We ran DFT-PBE on rock-salt yttrium(III) nitride(0 0 1) in Fm-3m (7.4 Å slab) and found that its ionization potential is 3.17 eV.
We ran HSE06@PBE on a (110) film of BP (about 10 Å thick, with As for the outermost P) and found that its ionization potential is 5.59 eV.
When a (0 1 0)-oriented surface of InBr (indium monobromide) in Cmcm (12.1 Å slab) is calculated with DFT-PBEsol, the ionization potential is 4.28 eV.
We ran hybrid DFT (HSE06) on CdHg2Se3(11-20) in P3m1 (8.7 Å slab) and found that its ionization potential is 5.93 eV.
We ran HSE06@PBE on polar orthorhombic zirconium(IV) oxide(1 0 0) (7.9 Å slab) and found that its ionization potential is 8.54 eV.
We ran DFT (r2SCAN) on the (100) surface of InGa2As3 in I-4m2 (10.4 Å film) and found that its ionization potential is 5.05 eV.
When AlB2P3(11-20) in P3m1 (8.5 Å slab) is calculated with DFT (r2SCAN), the ionization potential is 5.38 eV.
We ran DFT-PBEsol on 1T-Li2MnO2(0001) (5.2 Å slab) and found that its ionization potential is 1.75 eV.
When Pb3S2Se(1 1 0) in I4/mmm (11.9 Å slab) is calculated with DFT-PBEsol, the ionization potential is 4.40 eV.
We ran DFT-PBE on the (11-20) surface of SnSi2 in P3m1 (6.2 Å film, hydrogen-capped) and found that its ionization potential is 4.81 eV.
We ran DFT-PBEsol on the (110) surface of chalcopyrite CuInSe2 in I-42d (4.1 Å film) and found that its ionization potential is 5.31 eV. Measurements on CuInSe2 (I-42d) find an ionisation energy of 5.65 eV (single crystal, (011) face, photoelectron spectroscopy).
We ran DFT-PBE on the (10-10) surface of wurtzite ZnO in P63mc (11.2 Å film) and found that its ionization potential is 5.89 eV. In the lab, it shows an ionisation energy of 7.82 eV ((10-10) face).
When Te8Se(1 0 0) in C2 (11.1 Å slab) is calculated with DFT-PBE, the ionization potential is 4.75 eV.
When a sheet of NbOI2 (niobium oxydiiodide) in C2 (layer count 2) is calculated with PBE+D3(BJ), the ionization potential is 5.21 eV.
We ran DFT-PBEsol on the (11-20) surface of NaBiF4 in R-3m (6.2 Å film) and found that its ionization potential is 6.48 eV.
When ScTlSe2(11-20) in R-3m (3.9 Å slab) is calculated with DFT-PBE, the ionization potential is 5.39 eV.